Computed values

- TiZrS4 (P3m1), +1.5% uniaxial strain along [11-20]: LDA volume 20 Å³ per atom
- Ga2PAs (Cm): GFN1-xTB (tight binding) volume 23 Å³ per atom
- In2Ga5N7 (I-4m2): PET-OMat-S (machine-learned potential) formation energy -0.3 eV per atom
- bcc Fe (Im-3m): LDA density of states within about 0.2 eV of the Fermi level 1.026 states/eV per atom, mean Fermi velocity 3.955 10⁵ m/s, spin polarisation near the Fermi level 43.06 %, largest spin moment on one atom 2.126 μB; vs experiment: ordered moment 2.18 μB (for Fe, spin moment, 3d plus 4s, neutron diffraction)
- demicheleite-(Br) (bismuth sulfobromide), +1.5% uniaxial deformation along [010]: PBE0@PBE calculated band gap 3.1 eV; vs experiment: unstrained BiSBr (Pnma): band gap 1.95 eV (experimental value quoted from Springer Materials)
- MgHgS2 (R3m): PET-OMAD-S (machine-learned potential) volume 24 Å³ per atom
- Y6ScAlN8 (C2/m): mBJ (remark: doubtful) electron effective mass 0.32 electron masses
- GaAl2P3 (Cmc2_1), Cmc21-type order, 44% pairs of dissimilar atoms: HSE06@PBE calculated band gap 2.5 eV
- zinc-blende GaAs (F-43m), -4.5% uniaxial strain along [111], other dimensions held: GW (G0W0@PBE) calculated band gap 0.6 eV; vs experiment: unstrained GaAs (zincblende, F-43m): band gap 1.4 eV
- bismuth ferrite (BiFeO3) (R3c), under biaxial strain of +1% in the (10-10) plane: r²SCAN magnetic moment 0.9 μB per atom; vs experiment: BiFeO3 (perovskite): saturation moment per atom 0.01 μB (in a saturating field, 5 K, weak ferromagnetism of canted antiferromagnet, epitaxial film, SQUID magnetometry)
- cubic SrTiO3 (Pm-3m), -1.6% biaxial strain in the (001) plane: PET-OMAD-S (machine-learned potential) energy relative to the unstrained cell 7.299 meV/atom, mean in-plane stress, positive in tension -6.440 GPa
- wurtzite zinc oxide: r2SCAN+rVV10 transverse speed of sound in a polycrystal 2.638 km/s, elastic Debye temperature 390.5 K; vs experiment: transverse speed of sound 2868 m/s, or 2.868 km/s (ceramic, conventionally sintered, extrapolated to zero porosity, ultrasonic velocity), Debye temperature 416 K (wurtzite, calorimetric, low-temperature limit)
- HfNb2TiO8 (Pm), +2.4% uniaxial deformation along [100], cell otherwise fixed: LDA calculated band gap 0.0 eV
- Na2TaNbO6 (Pmm2), at 12 GPa: SevenNet-0 (machine-learned potential) volume 12 Å³ per atom
- In2PI (P-6m2): LDA hole mass (harmonic mean over directions) 5.068 m_e
- Ta2RuN3 (P-6): GGA-PBEsol formation energy -0.5 eV per atom
- ZrRuN2 (R-3m): GGA-PBE density 8.568 g/cm³, mean distance to the nearest neighbour 2.198 Å, lattice constant a 3.316 Å, lattice constant c 13.45 Å, mean distance from the Ru site to its 6 nearest neighbours 2.176 Å
- HfTiSi4 (F222): PET-OMat-S (machine-learned potential) lowest optical phonon at the zone centre (negative if imaginary) 152.4 cm⁻¹
- Ta3Ni2Al4 (C222): GGA-PBEsol density of states within about 0.2 eV of the Fermi level 0.818 states/eV per atom
- β-silicon nitride, under biaxial strain of -2.4% in the (10-10) plane: GGA-PBEsol (remark: without LO-TO splitting) highest zone-center phonon 1081 cm⁻¹; vs experiment: unstrained Si3N4 (P63/m): highest zone-centre phonon 1047 cm⁻¹ (Raman)
- Y3GaO6 (R3): GGA-PBE (remark: doubtful) hole mass (harmonic mean over directions) 2.774 m_e
- Au3PdCu4Sn4 (Amm2), -0.75% uniaxial deformation along [100]: PET-OMat-S (machine-learned potential) volume 18 Å³ per atom
- ReTaAs3 (Cm), under biaxial strain of +2% in the (100) plane: r2SCAN+rVV10 density of states within about 0.2 eV of the Fermi level 0.335 states/eV per atom
- Sr2Pt5Mg5 (Amm2): GGA-PBEsol volume 20 Å³ per atom
- GaAl2N3 (P3m1): GGA-PBE calculated smallest direct gap 3.061 eV; vs experiment: GaAl2N3 (alloy, P63mc): band gap 4.87 eV (film, optical transmittance and reflectance)
- iron arsenide (FeAs) (Fm-3m): PET-OMat-S (machine-learned potential) (remark: not the ground state) energy relative to the P63/mmc structure 381.7 meV/atom
- CdZnF4 (Cmmm): GGA-PBEsol lattice constant a 6.966 Å, lattice constant b 7.012 Å, lattice constant c 3.304 Å, density 5.223 g/cm³, mean distance to the nearest neighbour 2.064 Å, shortest distance from F to its first shell of neighbours 1.996 Å
- In3GaSe4 (P3m1): PET-OMAD-S+D3(BJ) (machine-learned potential) lowest optical phonon at the zone centre (negative if imaginary) 14.27 cm⁻¹
- Sr2FeOsO6 (P4/mmm), P4/mmm order with 33% unlike pairs: GGA-PBE spin polarisation near the Fermi level -6.05 %
- zinc-blende ZnS (F-43m), +1.5% biaxial strain in the (110) plane, other dimensions held: HSE06@PBE calculated band gap 3.2 eV; vs experiment: unstrained ZnS (β, F-43m): band gap 3.6 eV (0 K)
- Ni2ZnGa (Pmm2): GGA-PBE volume 12 Å³ per atom
- Bi2MoN2O2 (P-6m2), at 2.5 GPa: PW91 density of states within about 0.2 eV of the Fermi level 0.435 states/eV per atom